Computed values

According to HSE06, Al5GaIn5ScTeS17 in P1 has a heat of formation of -1.01 eV per atom.
At the r²SCAN level, CaSi2O5 in P-1 shows a heat of formation of -3.12 eV per atom. In the lab, CaSi2O5 (P-1) shows a formation enthalpy of -2483 kJ/mol (by high-temperature oxide melt calorimetry).
According to r2SCAN+rVV10, Al2PtPd in P4/mmm has a heat of formation of -0.94 eV per atom.
At the r²SCAN level, AuOsTa2 in P4/nmm shows a heat of formation of -0.23 eV per atom.
According to r²SCAN, GaHf3C in Cmcm has a heat of formation of -0.77 eV per atom.
According to r²SCAN, Ga2ZnCu3Ni8Ge5 in Amm2 has a heat of formation of -0.19 eV per atom.
At the r²SCAN level, MoTi in Pm-3m shows a heat of formation of 0.00 eV per atom.
According to r²SCAN, Hf26N35 in C2/m has a heat of formation of -1.84 eV per atom.
At the r²SCAN level, Nd8PoO31As7F in P1 shows a heat of formation of -2.54 eV per atom.
According to HSE06, LiSi3CN3 in Cmc21 has a heat of formation of -0.91 eV per atom.
According to r2SCAN+U, Sn3Ti4FeO16 in C2/m has a heat of formation of -2.52 eV per atom.
At the r²SCAN level, Cu3Ni9Ge4Si2 in P-62m shows a heat of formation of -0.25 eV per atom.
According to r2SCAN+rVV10, Y2CClF in P321 has a heat of formation of -2.25 eV per atom.
At the r²SCAN level, GaFe3C in R-3m shows a heat of formation of 0.03 eV per atom.
At the r²SCAN level, BaCaH4 in P4/nmm shows a heat of formation of -0.63 eV per atom.
At the HSE06 level, BaSm2O4 in Pnma shows a heat of formation of -3.29 eV per atom.